When NiPdPt2Co2 (C2/m) is calculated with MACE-MPA-0 (machine-learned potential), the cell volume per atom is 13.4 Å^3/atom.

We ran PET-OMat-S+D3(BJ) (machine-learned potential) on In5P4As (I-4) and found that its C44 is 40.34 GPa, its polycrystalline Poisson's ratio ν (Hill average) is 0.293, its estimated Vickers hardness (empirical correlation) is 4.475 GPa, its isotropic aggregate V_P is 4.540 km/s, its polycrystalline transverse sound velocity is 2.457 km/s and its θ_D from the mean sound velocity is 275.1 K.

When Ag9CuIn2Sn4 (Cm) is calculated with MACE-MPA-0 (machine-learned potential), the formation enthalpy is 0.02 eV atom⁻¹.

We ran MACE-MPA-0 (machine-learned potential) on Sn3HfO8 (Fmm2) (under 3 GPa) and found that its cell volume per atom is 28.8 Å^3/atom.

When YLaO3 (P3m1) (-0.75% uniaxial deformation along [0001]) is calculated with PET-OMAD-S+D3(BJ) (machine-learned potential) (remark: without LO-TO splitting), the highest optical phonon frequency at Γ is 464 cm⁻¹.

Measurements on unstrained SiO2 (amorphous, fused silica) find a band gap of 9.0 eV (298 K). We ran HSE06@PBE on β-quartz SiO2 (-1.2% uniaxial deformation along [1-100]) and found that its calculated band gap E_g is 7.45 eV.

We ran PW91 on breithauptite (NiSb) (P63/mmc) and found that its electronic density of states near the Fermi level (within about 0.2 eV) is 0.539 states/eV per atom and its average Fermi velocity is 5.929 10⁵ m/s.

Experimentally, BN (hexagonal (h-BN), P63/mmc) has a smallest direct gap of 6.4 eV (film, 300 K, photocurrent spectroscopy). When h-BN is calculated with HSE03, the calculated E_g^dir is 4.605 eV.

We ran PBEsol on Sr2RuNbO6 (I4/m) (+1.6% biaxial strain in the (001) plane, other dimensions held) and found that its average nearest-neighbor distance ⟨d_NN⟩ is 2.131 Å, its minimum distance from Ru to its nearest neighbors is 1.999 Å and its longest Ru bond length in the first coordination shell is 2.025 Å.

In experiments on TiN (Fm-3m), the C44 is 163 GPa (cubic), the Poisson's ratio is 0.19 (polycrystal, 298 K), the longitudinal speed of sound is 9.4 km/s (Brillouin scattering), the transverse speed of sound is 5.72 km/s (Brillouin scattering) and the Debye temperature is 636 K (B1, calorimetric, computed per mole of metal atoms, not per mole of all atoms, low-temperature specific heat). We ran PBE on rock-salt TiN (Fm-3m) and found that its C44 is 162.3 GPa, its polycrystalline Poisson's ratio ν (Hill average) is 0.229, its isotropic aggregate V_P is 9.862 km/s, its polycrystalline transverse sound velocity is 5.850 km/s and its θ_D from the mean sound velocity is 907.3 K.

When Mg3Cd3S4Se2 (P3m1) is calculated with PBE, the conduction-band effective mass is 0.18 mₑ.

We ran PBEsol on CsCl-type LaHg (Pm-3m) (-1.5% biaxial strain in the (001) plane) and found that its electronic density of states near the Fermi level (within about 0.2 eV) is 1.349 states/eV per atom, its average Fermi velocity is 3.523 10⁵ m/s, its elastic strain energy is 2.029 meV per atom and its mean in-plane stress (negative in compression) is -0.695 GPa.

When RuNaBa2O6 (Fm-3m) is calculated with r2SCAN, the electronic density of states near the Fermi level (within about 0.2 eV) is 0.423 states/eV per atom, the spin polarization near E_F is 95.56 % and the maximum spin magnetic moment on a single atom is 0.543 Bohr magnetons.

When Ge3Si (P-4m2) (-3% biaxial strain in the (100) plane, other dimensions held) is calculated with HSEsol (remark: doubtful: the step to a band edge, which was taken from another method's bands, may not hold here), the calculated band gap E_g is 0.59 eV.

In the lab, unstrained HfSiO4 (amorphous) shows a band gap of 6.0 eV. When HfSiO4 (F-43m) (biaxially strained by +2% in the (001) plane) is calculated with GW (G0W0@LDA), the calculated band gap E_g is 7.21 eV.

When Sc2Se3 (R-3m) is calculated with PBE+D3(BJ), the lowest ω_opt(Γ) (< 0 if imaginary) is 68.24 cm⁻¹.

When Sn8CoY2 (P4/mmm) is calculated with r2SCAN+rVV10, the electronic density of states near the Fermi level (within about 0.4 eV) is 0.480 states/eV per atom.

When Fe2BiLaO6 (R3) (biaxially strained by +1.6% in the (0001) plane) is calculated with PBEsol (remark: doubtful), the cell volume per atom is 11.5 Å^3/atom.

When AlCuRu (F-43m) (biaxially strained by +3% in the (111) plane) is calculated with RPBE (remark: doubtful), the mean in-plane stress (negative in compression) is 2.049 GPa.

We ran GLLB-SC on SnSi4Ge5 (I-4) (+1% uniaxial deformation along [100]) and found that its calculated E_g^dir is 1.621 eV.

We ran PBEsol on Ru3Sr2BaO9 (P4/mmm) ((100) biaxial strain, ε_∥ = +1.6%, ε_⊥ = 0) and found that its calculated band gap E_g is 0.00 eV.

In experiments on unstrained Cu2O (Pn-3m), the band gap is 2.1 eV (298 K). When cuprite (Cu2O) (biaxially strained by +1.2% in the (110) plane) is calculated with PBE0, the calculated E_g^dir is 2.808 eV.

When unstrained HfO2 (P21/c) is measured, the band gap is 5.9 eV. When m-HfO2 (uniaxial ε_[010] = +2%, ε_⊥ = 0) is calculated with HSE06@PBE, the calculated band gap E_g is 5.81 eV.

We ran r2SCAN+D3(BJ) on ZnC2S4 (P21/c) (-1.5% uniaxial deformation along [001]) and found that its cell volume per atom is 18.3 Å^3/atom.